| crystal | space group | case | theory | remark | result | experimental value |
|---|---|---|---|---|---|---|
| F4 O1 V2 | C2/c, No. 15 | - | r²SCAN+rVV10 | - | largest spin moment on one atom 1.596 μB | - |
| Fe3 Mn2 | C2/m, No. 12 | (100) facet, 11.5 Å film | DFT-PBEsol | doubtful | largest spin moment on one atom 2.654 μB | - |
| SmSeO3Cl | Pnma | (010) surface, 3.6 Å film | DFT-r2SCAN | - | largest spin moment on one atom 4.895 μB | - |
| cubic perovskite RbUO<sub>3</sub> | - | - | LDA+U+SOC | - | largest spin moment on one atom 0.641 μB; largest orbital moment on one atom, in size 1.138 μB | ordered moment = 0.2 μB (for U, low-temperature neutron powder diffraction) |
| F5 Sr1 Ti1 | C2/c, No. 15 | - | AM05 | - | largest spin moment on one atom 0.921 μB | - |
| Co1 F5 Y1 | C2/c, No. 15 | - | r²SCAN+rVV10 | - | largest spin moment on one atom 2.684 μB | - |
| Fe1 O3 Sr2 | Immm, No. 71 | (010) facet, 7.6 Å film | r²SCAN+rVV10 | - | largest spin moment on one atom 3.410 μB | - |
| Br6 Cs2 Np1 | Fm-3m, No. 225 | - | DFT-HSE06 | not the ground state | largest spin moment on one atom 3.198 μB | - |
| Ga4Al2N5P | Cm | neutral Ga vacancy (site 1 of 4), 36-atom cell | DFT-r2SCAN | - | largest spin moment on one atom 0.483 μB | - |
| CuI2O6 | P21/m | - | rVV10 | - | largest spin moment on one atom 0.619 μB | - |
| H1 I1 Na2 S1 | P-1, No. 2 | Bi<sub>S</sub>, 1 in 6 | r²SCAN+D4 | doubtful: the result may have an error that comes from the set-up or the analysis | largest spin moment on one atom 0.055 μB | - |
| Ni3 Ta1 | - | (0001)-oriented film, about 13 Å thick, with Co for the outermost Ni | HSE12 | - | largest spin moment on one atom 1.562 μB | - |
| Mo2 O8 Pr1 Tl1 | P4/nnc, No. 126 | - | DFT-HSE06 | - | largest spin moment on one atom 1.889 μB | - |
| Fe1 Li1 O6 Pb2 | - | (010)-oriented film, about 8 Å thick (on the ordered crystal's own axes), with Sn for the outermost Pb | DFT-r2SCAN | - | largest spin moment on one atom 4.030 μB | - |
| PdCuP2O7 | C2 | - | DFT-HSE06 | not the ground state | largest spin moment on one atom 0.807 μB | - |
| F5 Mg1 Mo1 | C2/c, No. 15 | - | DFT-PBEsol | not the ground state | largest spin moment on one atom 1.875 μB | - |
| SrReF6 | Fm-3m | (001) surface, 13.0 Å film | DFT-r2SCAN | - | largest spin moment on one atom 1.776 μB | - |
| Ga3 In12 N14 Si1 | I-4, No. 82 | - | r²SCAN+D4 | - | largest spin moment on one atom 0.255 μB | - |
| TmPt3 | Pm-3m | (111) surface, 4.7 Å film | PBEsol+SOC | - | largest spin moment on one atom 1.336 μB; largest orbital moment on one atom, in size 2.567 μB | - |
| As1 Na1 Ni1 O4 | P-1, No. 2 | - | rMS-RPBEl | - | largest spin moment on one atom 1.667 μB | - |
| geikielite (MgTiO<sub>3</sub>) | R-3, No. 148 | Mo<sub>Ti</sub>, 1 in 8 | DFT-PBEsol | doubtful: the result may have an error that comes from the set-up or the analysis | largest spin moment on one atom 0.974 μB | - |
| HoAu2 | I4/mmm | - | DFT-r2SCAN | - | largest spin moment on one atom 3.556 μB | ordered moment = 6.4 μB (for Ho, neutron powder diffraction) |
| Au1 Cr1 Mn2 N1 | P2, No. 3 | - | DFT-HSE06 | - | largest spin moment on one atom 3.893 μB | - |
| Cl6 Cs2 Ru1 | Fm-3m, No. 225 | (110) facet, 14.3 Å film | DFT-HSE06 | - | largest spin moment on one atom 1.552 μB | - |